DFT results

r2SCAN+rVV10 gives monoclinic C6H17BClN (P21) a formation energy from the elements of -0.25 eV/atom.
DFT-r2SCAN gives Cs2Mg(SeO3)2 (R-3m) a formation energy from the elements of -1.68 eV/atom.
r2SCAN+rVV10 gives tetragonal LaRhBi2 (I4/mmm) a formation energy from the elements of -0.72 eV/atom.
r2SCAN+rVV10 predicts that monoclinic Ca2LaHfAs4 (P2/m) has a formation energy from the elements of -1.36 eV/atom.
r2SCAN+rVV10 gives trigonal Cm2SnI2 (P-3m1) a formation energy from the elements of -1.16 eV/atom.
DFT-r2SCAN gives orthorhombic Rb2Zn5As4 (Cmcm) a formation energy from the elements of -0.44 eV/atom.
DFT-r2SCAN predicts that tetragonal Ba5SrZn4 (P4/mmm) has a formation energy from the elements of -0.13 eV/atom.
Experimentally, V2O3 (R-3c) has a formation enthalpy of -1219 kJ/mol (298 K, Kubaschewski thermochemical tables). r2SCAN+U predicts that orthorhombic vanadium trioxide (Pbca) has a formation energy from the elements of -2.49 eV/atom.
DFT-r2SCAN gives ScRuIrSi (F-43m) a formation energy from the elements of -0.89 eV/atom.
DFT-r2SCAN gives Ba2GeO2S2 (P21/m) a formation energy from the elements of -2.21 eV/atom.
DFT-r2SCAN predicts that monoclinic K2ZnAt4O12·2H2O (C2) has a formation energy from the elements of -0.89 eV/atom.
DFT-r2SCAN predicts that orthorhombic La8RhAl2 (Immm) has a formation energy from the elements of -0.31 eV/atom.